DFT results

r2SCAN+rVV10 run on cesium hafnium chloride (Cs2HfCl6) in Fm-3m, #225 finished: net magnetization = 0.00 Bohr magnetons per atom
r2SCAN+rVV10 run on AgIn2Se3I in Cm finished: heat of formation = -0.56 eV per atom
r2SCAN run on chalcopyrite AgAlSe2 in I-42d finished: volumetric mass density = 4.94 g/cm^3, energy relative to competing phases = -49 meV atom⁻¹, E_coh per atom = 3.62 eV per atom [lab value: density 5.07 g/cm³ (chalcopyrite, X-ray)]
r2SCAN run on Heusler Co2MnSi in Fm-3m, #225 finished: net magnetization = 1.25 Bohr magnetons per atom [lab value: saturation moment per atom 1.225 μB]
r2SCAN run on N3VZn2 in Cmc21, #36 finished: volume = 11.5 Å^3/atom
r2SCAN run on Ag2Ge2Sr in I4/mmm, #139 finished: volumetric mass density = 6.93 g/cm^3, energy relative to competing phases = -3 meV atom⁻¹, E_coh per atom = 3.42 eV per atom, electronic density of states at the Fermi level N(E_F) = 0.29 per eV per atom
r2SCAN run on Cu2Ge2Sr in I4/mmm, #139 finished: volume = 18.4 Å^3/atom
r2SCAN+rVV10 run on BiBrCa2 in R-3m, #166 finished: net magnetization = 0.00 Bohr magnetons per atom